DFT results

CHGNet 0.3.0 (machine-learned potential) predicts that InGaAlN3 (space group Cmc21) (+1.5% biaxial strain in the (010) plane) has a V/N of 12.8 Å^3/atom. As measured, unstrained SnO2 (P42/mnm) has a volume of 11.92 Å³/atom (diffraction). PBE gives rutile tin(IV) oxide (space group P42/mnm) (+0.75% uniaxial strain along [001]) a V/N of 12.6 Å^3/atom. PBE+D3(BJ) predicts that LaSbN2Cl2 (space group Pmm2) has a V/N of 22.0 Å^3/atom. SevenNet-0 (machine-learned potential) gives Ag2InN2I (space group I-4m2) (+0.5% biaxial strain in the (001) plane) a V/N of 18.3 Å^3/atom. Experiment gives LiGeNbO5 (Pnma) a volume of 12.18 Å³/atom (diffraction). PET-OMAD-S (machine-learned potential) predicts that LiGeNbO5 (space group Pnma) has a V/N of 12.3 Å^3/atom. PBE+D3(BJ) gives WTi2NbS8 (space group P-6m2) a V/N of 18.1 Å^3/atom. PBEsol gives HfTiSn2O8 (space group I-42m) a V/N of 10.9 Å^3/atom. MACE-MPA-0 (machine-learned potential) predicts that CaHfCd4Sb4 (space group P2/m) (remark: doubtful: it relaxed to a cell whose proportions differ from the given one's by over 8%) has a V/N of 27.7 Å^3/atom. MACE-MPA-0 (machine-learned potential) gives Bi7Sb (space group R3m) a V/N of 36.5 Å^3/atom. LDA gives InGa2PAs2 (space group P3m1) a V/N of 23.4 Å^3/atom. PET-MAD-S 1.6 (machine-learned potential) gives Ti4Mo2CN (space group P-3m1) (at 2 GPa) a V/N of 13.1 Å^3/atom. PBE gives Cd6Te5Se (space group P31m) (+1.6% biaxial strain in the (0001) plane) a V/N of 35.8 Å^3/atom. In the lab, HfO2 (P21/c) at ambient pressure shows a volume of 11.53 Å³/atom (diffraction). MACE-MPA-0+D3(BJ) (machine-learned potential) gives hafnium(IV) oxide (HfO2) (space group P42/nmc) (at 10 GPa) a V/N of 10.5 Å^3/atom. PBE+D3(BJ) gives ReWS2Se2 (space group P-6m2) a V/N of 18.1 Å^3/atom. In experiments on TiO2 (P42/mnm), the volume is 10.38 Å³/atom (diffraction). PBE predicts that rutile TiO2 (space group P42/mnm) has a V/N of 10.7 Å^3/atom. PBEsol gives Sn3Ge2Si (space group Cm) a V/N of 27.9 Å^3/atom. AM05 predicts that KBiTiO4 (space group P4/nmm) has a V/N of 14.1 Å^3/atom. GFN1-xTB (tight binding) predicts that Ga2PAs (space group Ima2) has a V/N of 23.2 Å^3/atom. In experiments on unstrained SiC (P3m1), the volume is 10.34 Å³/atom (diffraction). GFN1-xTB (tight binding) gives 10H-SiC (space group P3m1) (-3.6% uniaxial strain along [0001]) a V/N of 11.0 Å^3/atom. PBEsol gives BaPbTi2O6 (space group Pmm2) (+1% uniaxial strain along [001]) a V/N of 12.7 Å^3/atom. PBEsol predicts that Ba2TiSnO6 (space group P4/mmm) (at 4 GPa) has a V/N of 13.0 Å^3/atom. PBE+U gives GdCoAl4 (space group Pmma) a V/N of 17.3 Å^3/atom. In experiments on GaN (P63mc), the volume is 11.52 Å³/atom (diffraction). LDA predicts that gallium mononitride (GaN) (space group Fmm2) has a V/N of 12.9 Å^3/atom. PET-OMAD-S (machine-learned potential) gives Mg3B5C (space group Amm2) (+2.4% biaxial strain in the (010) plane) a V/N of 9.5 Å^3/atom. Measurements on AuAl2 (Fm-3m) find a volume of 18.00 Å³/atom (diffraction). PBE gives purple plague (AuAl2) (space group Fm-3m) a V/N of 18.5 Å^3/atom. RPBE gives titanium monosilicide (TiSi) (space group Cmmm) (+2.25% biaxial strain in the (001) plane) a V/N of 15.3 Å^3/atom. PET-OMat-S (machine-learned potential) gives Fe5ZnO8 (space group F-43m) (-1.2% uniaxial strain along [110]) a V/N of 11.2 Å^3/atom. PBE+U predicts that SnSi3O8 (space group Cmmm) has a V/N of 9.1 Å^3/atom. As measured, TiCu (P4/mmm) at ambient pressure has a volume of 14.08 Å³/atom (diffraction). MACE-MPA-0 (machine-learned potential) predicts that TiCu (space group P-6m2) (at 4.5 GPa) has a V/N of 14.0 Å^3/atom. rev-vdW-DF2 gives Hf3S2Se3Te (space group P3m1) a V/N of 24.6 Å^3/atom. Experimentally, ScN (Fm-3m) has a volume of 10.94 Å³/atom (diffraction). PET-OMat-S+D3(BJ) (machine-learned potential) predicts that scandium(III) nitride (ScN) (space group P-6m2) has a V/N of 11.5 Å^3/atom. rSCAN gives CuAu-ordered GaAlAs2 (space group P-4m2) (-0.5% biaxial strain in the (001) plane) a V/N of 22.7 Å^3/atom.